Calculated properties

crystal, space group, system, lab value, functional, result
trigonal BaAlGeH, P3m1, (0001) in-plane biaxial strain of -1%, -, HSE06@PBE, calculated minimum direct energy gap 1.777 eV
cubic Cu3Rh, Pm-3m, -, -, DFT-PBE, bulk modulus B_0 160 GPa
brucite-type H2CdO2, -, (0001) in-plane biaxial strain of -1%, "unstrained H2CdO2 (P-3m1): bulk modulus = 37.6 GPa (powder, 300 K, X-ray diffraction in a diamond anvil cell)", PBE+D3(BJ), bulk modulus B_0 52 GPa
zinc-blende InP, F-43m, at 4 GPa, "InP (cubic, F-43m) at ambient pressure: a = 5.87 Å (single crystal), density = 4.79 g/cm³", DFT-PBEsol, unit-cell edge length a 5.771 Å; D_calc 5.037 g/cc; average nearest-neighbor distance 2.499 Å; shortest P–neighbor distance in the first coordination shell 2.499 Å; maximum first-shell bond length around phosphorus 2.499 Å; (V − V_0)/V_0 -5.130 %
CuS, P63/mmc, -, -, DFT (LDA), calculated E_gap 0.0 eV
rhombohedral SrHgO2, R-3m, (0001) in-plane biaxial strain of -0.75%, -, MACE-MPA-0 (machine-learned potential), energy difference ΔE with respect to the unstrained lattice 0.660 meV/atom; ⟨σ_∥⟩ (tension positive) -0.670 GPa
hexagonal PtGe, P6_3/mmc, -, -, DFT (LDA), electronic DOS in a window of about ±0.2 eV centered on the Fermi energy 0.442 states/eV per atom; mean magnitude of the group velocity on the Fermi surface 7.774 10⁵ m/s
rhombohedral Si5Sn, R32, -, -, PET-MAD-S 1.6 (machine-learned potential), E_form 0.6 eV atom⁻¹
tetragonal TaRhCoAl, P4mm, -, -, DFT-PBEsol, θ_D from the mean sound velocity 422.8 K
corundum-type Ga2O3, -, 12 GPa, "Ga2O3 (R-3c): Young's modulus = 283.4 GPa (film, (0001) face, nanoindentation); Ga2O3 (β, C2/m) at ambient pressure: shear modulus = 88 GPa (single crystal)", PET-OMAD-S (machine-learned potential), polycrystalline shear modulus in the Voigt-Reuss-Hill approximation 108.9 GPa; Hill-averaged Young's modulus 287.4 GPa; c11 446.0 GPa; c12 212.7 GPa; c13 174.7 GPa; c33 386.2 GPa
orthorhombic In, Cmce, -, "In (phase not stated): band gap = 0 eV (a metal, no gap)", DFT-PBE, calculated E_gap 0.0 eV
defect chalcopyrite ZnAl2Se4, -, -, "density = 4.37 g/cm³ (direct experimental density, not x-ray), a = 5.556, c = 10.889 Å (X-ray diffraction)", DFT-PBEsol, D_calc 4.380 g/cc; average nearest-neighbor distance 2.414 Å; unit-cell edge length a 5.519 Å; lattice parameter c 10.83 Å; avg. NN distance at the Al site (4 neighbors) 2.407 Å